crystal, space group, system, functional, V/N [Å^3/atom], experiment
CdO, Pm-3m, -, PET-OMAD-S (machine-learned potential), 12.0, CdO (Fm-3m): volume 12.94 Å³/atom (diffraction)
hexagonal WSi2, P6222, -, r2SCAN meta-GGA, 13.3, WSi2 (I4/mmm): volume 13.48 Å³/atom (diffraction)
ScZr2N3, P-3m1, -, PET-OMat-S (machine-learned potential), 11.9, -
cobalt diboride, "Pmmn, orthorhombic", -, PET-OMat-S (machine-learned potential), 7.7, -
AgCNS, "R3m, rhombohedral", -, r2SCAN meta-GGA, 22.7, "AgCNS (C2/c): volume 18.00 Å³/atom (293 K, diffraction)"
β-digallium triselenide, "Cc, monoclinic", (001) plane strained biaxially by +0.8%, PET-OMAD-S+D3(BJ) (machine-learned potential), 23.3, unstrained Ga2Se3 (Cc): volume 24.56 Å³/atom (diffraction)
MnRu₂Sn, "R-3m, rhombohedral", -, DFT (PBEsol), 14.6, -
wurtzite indium(III) antimonide, -, +0.75% [0001] uniaxial strain, PBE0, 35.0, unstrained InSb (F-43m): volume 33.98 Å³/atom (diffraction)
K₂O₄RbRe, "I-4, tetragonal", -, r²SCAN+rVV10, 18.8, -
Al₃As₃In₂P₂, "R3m, rhombohedral", (0001) plane strained biaxially by +1%, r2SCAN meta-GGA, 24.3, -
Cd₂HgS₆Zn₃, "P3m1, trigonal", -, vdW-DF-C09, 21.9, -
GaAlN2, R3m, -1% biaxial strain in the (0001) plane, SCAN, 10.7, -
AlCW₄, "I422, tetragonal", -, MS-PBEl, 13.4, -
CaMg₂P₂, "P-3m1, trigonal", -, r2SCAN meta-GGA, 21.5, -
CaLa2Zn, P4/mmm, -0.8% biaxial strain in the (100) plane, MS-PBEl, 33.5, -
NSeTa, "C2/m, monoclinic", -, DFT (PBEsol), 19.3, -
Mg₄OTe₃, "P-43m, cubic", -, TM, 25.9, -
GeS₄Si, "I4₁/a, tetragonal", -, HSE06+D3(BJ), 20.7, -
Au₂BaP₂Sr, "Imm2, orthorhombic", -, PET-OMat-S (machine-learned potential), 25.1, -
Pb4Cd2Se5Te, P-3m1, -, PET-MAD-S 1.6 (machine-learned potential), 28.2, -
Rh₂Ru₇, "P-31m, trigonal", -, HSE06 hybrid DFT, 13.3, -
AlCa₃N₃, "P4/mmm, tetragonal", -, HSE06 hybrid DFT, 16.3, -
layered perovskite K₂O₇SrTa₂, -, under 9 GPa pressure, r2SCAN meta-GGA, 13.4, K2O7SrTa2 (I4/mmm) at ambient pressure: volume 14.42 Å³/atom (diffraction)
AgCa₆Pt, "Amm2, orthorhombic", -, PET-OMAD-S (machine-learned potential), 31.0, -
BeCd₂S₄Se₂Zn₃, "P1, triclinic", -, HSE06 hybrid DFT, 21.5, -
HfTiRuPtSb2, Cc, -, r2SCAN meta-GGA, 20.2, -
Al3NP2, P63mc, at 2.5 GPa, PET-OMAD-S (machine-learned potential), 16.4, -
Al₂CuLiSe₄, "I-42m, tetragonal", -, DFT (PBEsol), 21.8, -
Ta₅W₄, "P-3m1, trigonal", -, DFT-LDA, 16.2, -
RhTi₃, "Pm-3n, cubic", -, OFR2, 15.4, -
1T-HfTe2, P-3m1, at 1 GPa, r²SCAN+D3(BJ), 29.7, -
Ag₂AlGaTe₆Zn₂, "P1, triclinic", under 1.5 GPa pressure, HSE06 hybrid DFT, 29.4, -